Simulation summary

Task: estimate the PBEsol result for triclinic As1 Ga4 P2 Sb1 [P1] (at the lattice parameters of In4P2AsSb) (remark: without LO-TO splitting).
Answer: highest optical phonon frequency at Γ 270 cm-1

Q: What does PET-OMat-S (machine-learned potential) give for trigonal Ga1 In1 N1 Sb1 [P3m1] (remark: without LO-TO splitting)?
A: The highest optical phonon frequency at Γ is 496 cm-1.

Task: estimate the r²SCAN result for a sheet of B2PN (-3% biaxial strain in its plane) (remark: without LO-TO splitting).
Answer: highest optical phonon frequency at Γ 1393 cm-1

Q: What does r²SCAN give for GeSiO4 [Cmmm] (remark: without LO-TO splitting)?
A: The highest optical phonon frequency at Γ is 906 cm-1.

Q: What does PET-OMAD-S+D3(BJ) (machine-learned potential) give for cubic C1 Si1 [F-43m] (at the lattice parameters of GeC) (remark: without LO-TO splitting)?
A: The highest optical phonon frequency at Γ is 682 cm-1.
In experiments on unstrained C1 Si1 (3C (zinc blende), F-43m), the highest zone-centre phonon is 797.5 cm⁻¹ (292 K, FTIR reflectance).

Q: What does MACE-MPA-0 (machine-learned potential) give for monoclinic O8 Sb1 Ta1 Y2 [Cm] (remark: without LO-TO splitting)?
A: The highest optical phonon frequency at Γ is 839 cm-1.

Q: What does PBE give for monoclinic P2 Pt1 [C2/c] (remark: without LO-TO splitting)?
A: The highest optical phonon frequency at Γ is 475 cm-1.

Task: estimate the PBEsol result for a free-standing 2D crystal of Hf2 S2 Se4 Zr1 (uniaxial ΔL/L_0 = +0.75% along the in-plane direction orthogonal to a shortest lattice vector) (remark: without LO-TO splitting).
Answer: highest optical phonon frequency at Γ 301 cm-1

Task: estimate the SevenNet-l3i5 (machine-learned potential) result for tetragonal In2 P1 Sb1 [P-4m2] (remark: without LO-TO splitting).
Answer: highest optical phonon frequency at Γ 303 cm-1

Task: estimate the PBE result for a free-standing 2D crystal of Hf1 S1 Te1 (in-plane strain: -1%, biaxial) (remark: without LO-TO splitting).
Answer: highest optical phonon frequency at Γ 290 cm-1

Q: What does r²SCAN give for tetragonal O6 Pb2 Ti1 Zr1 [P4/mmm] (remark: without LO-TO splitting)?
A: The highest optical phonon frequency at Γ is 744 cm-1.

Q: What does MACE-MPA-0+D3(BJ) (machine-learned potential) give for cubic O4 Si1 Sn1 [F-43m] (remark: without LO-TO splitting)?
A: The highest optical phonon frequency at Γ is 1045 cm-1.